| compound | space group | method | remark | average volume per atom [Å3/atom] | observed |
|---|---|---|---|---|---|
| BaCu<sub>2</sub>Ge | C2/m, no. 12 | HSE06 | - | 23 | - |
| plattnerite (PbO<sub>2</sub>) | - | PBEsol | - | 14 | volume 13.88 Å³/atom (diffraction) |
| PdCo2RhO6 | R3 | PBEsol | doubtful | 10 | - |
| Co<sub>3</sub>Si<sub>2</sub>Ge | P-3m1, no. 164 | PBEsol | - | 11 | - |
| Nb<sub>2</sub>VC<sub>2</sub> | P4/mbm, no. 127 | r2SCAN | - | 11 | - |
| LuCu2O4 | I41/a | SevenNet-l3i5 (machine-learned potential) | - | 11 | - |
| Sn<sub>5</sub>BiSe<sub>6</sub> | C2/m, no. 12 | PET-OMat-S (machine-learned potential) | - | 28 | - |
| NbMoAl<sub>6</sub> | C2/m, no. 12 | SevenNet-0 (machine-learned potential) | - | 16 | - |
| ScHfCu | P4/nmm, no. 129 | r2SCAN | - | 19 | - |
| ordered HfSi<sub>0.5</sub>Ge<sub>0.5</sub> | P4/mmm, no. 123 | r2SCAN-L | - | 20 | - |
| V<sub>2</sub>Mo<sub>3</sub>Cr<sub>4</sub> | P-3m1, no. 164 | r2SCAN | - | 13 | - |
| CaNiCN | P4/nmm, no. 129 | MACE-MPA-0 (machine-learned potential) | - | 11 | - |